Calculated properties

At the LDA level, a sheet of Zr3Se4Te2 shows an average DOS within approximately ±0.2 eV of the Fermi level of 0.210 states/eV per atom. According to LDA, hcp Cu (P63/mmc) (+2% biaxial strain in the (0001) plane) has an average DOS within approximately ±0.2 eV of the Fermi level of 0.314 states/eV per atom, a mean Fermi velocity ⟨vF⟩ of 10.09 10⁵ m/s and a mean in-plane stress σ∥ (positive = tensile) of 6.071 GPa. At the r2SCAN+rVV10 level, ZrTaTe4 (P2/m) (same cell size and shape as TaPtTe4) shows an average DOS within approximately ±0.2 eV of the Fermi level of 0.541 states/eV per atom. At the TPSS level, AlFeLa2O6 (R-3) shows an average DOS within approximately ±0.2 eV of the Fermi level of 0.465 states/eV per atom, a degree of spin polarisation around EF of -100 % and a maximum local spin moment of 0.864 μB. At the PBE level, TaNbRu2 (P4/mmm) (-1.2% biaxial strain in the (001) plane) shows an average DOS within approximately ±0.2 eV of the Fermi level of 0.863 states/eV per atom, an E(ε) − E(0) of 4.147 meV per atom and a mean in-plane stress σ∥ (positive = tensile) of -3.707 GPa. At the optB86b-vdW level, PbLi (Fd-3m) shows an average DOS within approximately ±0.2 eV of the Fermi level of 0.436 states/eV per atom and a mean Fermi velocity ⟨vF⟩ of 6.254 10⁵ m/s. At the LDA level, Nb3WSi4 (Pm) shows an average DOS within approximately ±0.2 eV of the Fermi level of 0.620 states/eV per atom. At the LDA level, rock-salt HgTe (Fm-3m) shows an average DOS within approximately ±0.2 eV of the Fermi level of 0.536 states/eV per atom, a mean Fermi velocity ⟨vF⟩ of 9.303 10⁵ m/s, a polycrystalline shear modulus in the Voigt-Reuss-Hill approximation of 23.58 GPa, a Hill-averaged Young's modulus of 63.26 GPa, an elastic modulus C11 of 114.9 GPa and an elastic modulus C12 of 42.44 GPa. In experiments on HgTe (F-43m), the shear modulus is 14.7 GPa and the Young's modulus is 39.4 GPa (290 K, Hill average from single-crystal stiffnesses). At the r2SCAN+rVV10 level, NiFe (Pm-3m) shows an average DOS within approximately ±0.2 eV of the Fermi level of 1.272 states/eV per atom, a mean Fermi velocity ⟨vF⟩ of 3.182 10⁵ m/s, a degree of spin polarisation around EF of -78.00 % and a maximum local spin moment of 3.072 μB. Experimentally, NiFe (alloy, Fm-3m) has an ordered moment of 2.6 μB (for Fe, neutron diffuse scattering). According to PBEsol, ZrTi3N4 (Cmmm) has an average DOS within approximately ±0.2 eV of the Fermi level of 0.420 states/eV per atom. According to PBE, SnTaCa2O6 (P4/mmm) (remark: doubtful) has an average DOS within approximately ±0.2 eV of the Fermi level of 0.195 states/eV per atom. According to PBEsol, HfNiGe (P4/nmm) (on the lattice of PdNiGe) has an average DOS within approximately ±0.2 eV of the Fermi level of 0.437 states/eV per atom.